First-principles data

Q: What does DFT (PBEsol) give for Ge2 Pd3 Pt1 Sn2 (Pm)?
A: The ρ_calc is 10.66 g/cc, the average nearest-neighbor distance is 2.571 angstrom, the lattice parameter a is 6.163 angstrom, the unit-cell parameter b is 3.619 angstrom, the c-axis lattice parameter is 6.266 angstrom and the lattice angle β of the conventional cell is 90.10 degrees.

Task: estimate the DFT (PBE) result for hexagonal close-packed palladium.
Answer: ρ_calc 11.49 g/cc, average nearest-neighbor distance 2.766 angstrom, lattice parameter a 2.766 angstrom, c-axis lattice parameter 4.641 angstrom and d_min(Pd–any atom) 2.766 angstrom
Experimentally, Pd (Fm-3m) has a density of 12 g/cm³ (near STP).

Q: What does DFT (r2SCAN) give for Fe1 Mg1 O2 (C2/m) (remark: not the ground state)?
A: The ρ_calc is 4.886 g/cc, the average nearest-neighbor distance is 2.081 angstrom, the lattice parameter a is 5.208 angstrom, the unit-cell parameter b is 2.937 angstrom, the c-axis lattice parameter is 5.230 angstrom and the lattice angle β of the conventional cell is 107.7 degrees.

Q: What does DFT (PBEsol) give for ScInN2 (P4/mmm)?
A: The ρ_calc is 6.529 g/cc, the average nearest-neighbor distance is 2.277 angstrom, the lattice parameter a is 3.220 angstrom, the c-axis lattice parameter is 4.607 angstrom and the mean In-site bond distance (CN = 6) is 2.286 angstrom.

Task: estimate the DFT (PBE) result for cubic calcium ruthenium trioxide (Pm-3m) (remark: not the ground state).
Answer: ρ_calc 5.207 g/cc, average nearest-neighbor distance 2.123 angstrom, lattice parameter a 3.922 angstrom and mean Ca-site bond distance (CN = 12) 2.773 angstrom

Q: What does DFT (PBEsol) give for Nb3 Ni1 Si4 (Pm)?
A: The ρ_calc is 6.471 g/cc, the average nearest-neighbor distance is 2.414 angstrom, the lattice parameter a is 4.954 angstrom, the unit-cell parameter b is 3.713 angstrom, the c-axis lattice parameter is 6.347 angstrom and the lattice angle β of the conventional cell is 98.64 degrees.

Q: What does DFT (r2SCAN) give for C1 Mg2 Sb1 Y1 (P4/mmm)?
A: The ρ_calc is 4.604 g/cc, the average nearest-neighbor distance is 2.457 angstrom, the lattice parameter a is 4.442 angstrom, the c-axis lattice parameter is 4.958 angstrom and the mean Sb-site bond distance (CN = 8) is 3.235 angstrom.

Task: estimate the DFT (PBEsol) result for Fe2AlB2 MAB phase.
Answer: ρ_calc 5.996 g/cc, average nearest-neighbor distance 1.995 angstrom, lattice parameter a 2.892 angstrom, unit-cell parameter b 10.99 angstrom, c-axis lattice parameter 2.793 angstrom and mean Fe-site bond distance (CN = 6) 2.123 angstrom
In experiments on it, a = 2.926, b = 11.025, c = 2.871 Å (orthorhombic AlFe2B2 type, 300 K, X-ray powder diffraction, on the paper's own axes).

Task: estimate the DFT (PBEsol) result for Hf1 O6 Sr1 Ti2 (P4/mmm).
Answer: ρ_calc 6.712 g/cc, average nearest-neighbor distance 2.053 angstrom, lattice parameter a 3.855 angstrom, c-axis lattice parameter 7.623 angstrom and mean Sr-site bond distance (CN = 12) 2.835 angstrom

Q: What does rev-vdW-DF2 give for Al1 B1 P2 (Pmma)?
A: The ρ_calc is 2.151 g/cc, the average nearest-neighbor distance is 1.970 angstrom, the lattice parameter a is 6.956 angstrom, the unit-cell parameter b is 3.477 angstrom, the c-axis lattice parameter is 6.369 angstrom and the average distance from the P site to its first coordination shell is 1.913 angstrom.

Task: estimate the rVV10 result for Mo1 Re1 S1 Te3 (P3m1).
Answer: ρ_calc 7.997 g/cc, average nearest-neighbor distance 2.661 angstrom, lattice parameter a 3.495 angstrom, c-axis lattice parameter 13.68 angstrom and mean Re-site bond distance (CN = 6) 2.742 angstrom

Task: estimate the DFT (PBEsol) result for C1 Ni8 O1 (P4/mmm) (opposite spins on successive (110) layers).
Answer: ρ_calc 8.176 g/cc and average nearest-neighbor distance 1.979 angstrom

Task: estimate the rev-vdW-DF2 result for copper(II) bromide (P-3m1).
Answer: ρ_calc 5.322 g/cc, average nearest-neighbor distance 2.579 angstrom, lattice parameter a 3.699 angstrom, c-axis lattice parameter 5.879 angstrom and mean Cu-site bond distance (CN = 6) 2.579 angstrom
Measurements on CuBr2 (monoclinic, C2/m) find a density of 4.77 g/cm³.

Q: What does DFT (PBEsol) give for As1 Au3 S3 (R3c)?
A: The ρ_calc is 8.791 g/cc, the average nearest-neighbor distance is 2.314 angstrom, the lattice parameter a is 10.53 angstrom, the c-axis lattice parameter is 8.989 angstrom and the mean Au-site bond distance (CN = 3) is 2.597 angstrom.

Task: estimate the DFT (PBEsol) result for Ga2 La1 N3 (P-3m1).
Answer: ρ_calc 7.377 g/cc, average nearest-neighbor distance 2.246 angstrom, lattice parameter a 3.263 angstrom, c-axis lattice parameter 7.819 angstrom and mean Ga-site bond distance (CN = 6) 2.212 angstrom

Task: estimate the DFT (PBE) result for WTaCuAl5 (P4/mmm).
Answer: ρ_calc 7.642 g/cc, average nearest-neighbor distance 2.688 angstrom, lattice parameter a 3.801 angstrom, c-axis lattice parameter 8.471 angstrom and mean Ta-site bond distance (CN = 12) 2.773 angstrom

Q: What does DFT (PBE) give for Ge2SnTiO6 (R3m)?
A: The ρ_calc is 5.069 g/cc, the average nearest-neighbor distance is 1.962 angstrom, the lattice parameter a is 5.656 angstrom, the c-axis lattice parameter is 14.47 angstrom and the mean Ge-site bond distance (CN = 3) is 2.025 angstrom.

Task: estimate the DFT (r2SCAN) result for Si4 Ta1 V1 (C2/m).
Answer: ρ_calc 7.005 g/cc, average nearest-neighbor distance 2.575 angstrom, lattice parameter a 8.577 angstrom, unit-cell parameter b 3.201 angstrom, c-axis lattice parameter 6.401 angstrom and lattice angle β of the conventional cell 111.8 degrees

Q: What does rev-vdW-DF2 give for potassium iodide (Cmcm)?
A: The ρ_calc is 3.385 g/cc, the average nearest-neighbor distance is 3.485 angstrom, the lattice parameter a is 4.461 angstrom, the unit-cell parameter b is 13.23 angstrom, the c-axis lattice parameter is 5.519 angstrom and the mean K-site bond distance (CN = 9) is 3.730 angstrom.
In the lab, KI (cubic, Fm-3m) shows a density of 3.13 g/cm³ (specific gravity).

Task: estimate the PBE+D3(BJ) result for VReS4 (P-6m2).
Answer: ρ_calc 6.255 g/cc, average nearest-neighbor distance 2.362 angstrom, lattice parameter a 3.133 angstrom, c-axis lattice parameter 11.41 angstrom and mean V-site bond distance (CN = 6) 2.330 angstrom

Task: estimate the DFT (PBE) result for Ba1 O9 Sr2 Zr3 (Cmmm).
Answer: ρ_calc 5.475 g/cc, average nearest-neighbor distance 2.256 angstrom, lattice parameter a 5.937 angstrom, unit-cell parameter b 17.79 angstrom, c-axis lattice parameter 4.195 angstrom and mean Zr-site bond distance (CN = 6) 2.098 angstrom

Task: estimate the PBE+D3(BJ) result for Ga1 S1 Sb1 Te2 (R3m).
Answer: ρ_calc 6.043 g/cc, average nearest-neighbor distance 2.767 angstrom, lattice parameter a 4.059 angstrom, c-axis lattice parameter 27.66 angstrom and mean Ga-site bond distance (CN = 6) 2.856 angstrom

Q: What does PBE+D3(BJ) give for S2 Se6 Si1 Sn3 (P-3m1)?
A: The ρ_calc is 5.400 g/cc, the average nearest-neighbor distance is 2.631 angstrom, the lattice parameter a is 3.703 angstrom, the c-axis lattice parameter is 23.87 angstrom and the mean Si-site bond distance (CN = 6) is 2.545 angstrom.

Q: What does DFT (PBE) give for O6 Sr2 Ti1 Zr1 (Fm-3m)?
A: The ρ_calc is 5.124 g/cc, the average nearest-neighbor distance is 2.161 angstrom, the lattice parameter a is 8.102 angstrom and the d_min(Ti–any atom) is 1.972 angstrom.

Q: What does PBE+D3(BJ) give for WVS2Se2 (P3m1)?
A: The ρ_calc is 6.956 g/cc, the average nearest-neighbor distance is 2.418 angstrom, the lattice parameter a is 3.215 angstrom, the c-axis lattice parameter is 12.19 angstrom and the mean W-site bond distance (CN = 6) is 2.471 angstrom.

Task: estimate the PBE+D3(BJ) result for zinc selenide (P6_3/mmc).
Answer: ρ_calc 6.452 g/cc, average nearest-neighbor distance 2.648 angstrom, lattice parameter a 3.754 angstrom, c-axis lattice parameter 6.090 angstrom and d_min(Zn–any atom) 2.648 angstrom
Experiment gives ZnSe (F-43m) a density of 5.27 g/cm³ (Irtran 4).

Task: estimate the PBE+D3(BJ) result for S1 Se3 Ta2 (P3m1).
Answer: ρ_calc 8.578 g/cc, average nearest-neighbor distance 2.552 angstrom, lattice parameter a 3.394 angstrom, c-axis lattice parameter 12.24 angstrom and mean Ta-site bond distance (CN = 6) 2.564 angstrom

Q: What does DFT (PBEsol) give for C2 Pt1 Rb2 (P-3m1)?
A: The ρ_calc is 5.035 g/cc, the average nearest-neighbor distance is 2.156 angstrom, the lattice parameter a is 5.350 angstrom, the c-axis lattice parameter is 5.189 angstrom and the mean Rb-site bond distance (CN = 3) is 3.134 angstrom.
In the lab, it shows a = 5.369, c = 5.224 Å (diffraction).

Task: estimate the DFT (r2SCAN) result for Ga3 In1 P2 Sb2 (R3m).
Answer: ρ_calc 5.058 g/cc, average nearest-neighbor distance 2.475 angstrom, lattice parameter a 4.180 angstrom, c-axis lattice parameter 40.97 angstrom and mean Ga-site bond distance (CN = 4) 2.540 angstrom

Task: estimate the DFT (PBE) result for purple plague (AuAl2) (-0.8% uniaxial strain parallel to [001]).
Answer: ρ_calc 7.511 g/cc, average nearest-neighbor distance 2.622 angstrom, minimum distance from Al to its nearest neighbors 2.622 angstrom, longest center-to-vertex distance in the Al coordination polyhedron 2.622 angstrom and average strain perpendicular to the loading direction 0.322 %
In experiments on unstrained AuAl2 (fcc, Fm-3m), the density is 7.71 g/cm³ (X-ray density from lattice constant).

Task: estimate the DFT (PBE) result for titanium digermanide (Cmcm).
Answer: ρ_calc 6.522 g/cc, average nearest-neighbor distance 2.632 angstrom, lattice parameter a 3.694 angstrom, unit-cell parameter b 14.33 angstrom, c-axis lattice parameter 3.714 angstrom and d_min(Ti–any atom) 2.688 angstrom
Experiment gives TiGe2 (TiSi2 type, Fddd) a density of 6.69 g/cm³ (X-ray).

Q: What does DFT (r2SCAN) give for As3 Bi1 Se2 Te4 (Imm2)?
A: The ρ_calc is 6.697 g/cc, the average nearest-neighbor distance is 2.873 angstrom, the lattice parameter a is 4.184 angstrom, the unit-cell parameter b is 6.057 angstrom, the c-axis lattice parameter is 21.56 angstrom and the mean As-site bond distance (CN = 6) is 2.984 angstrom.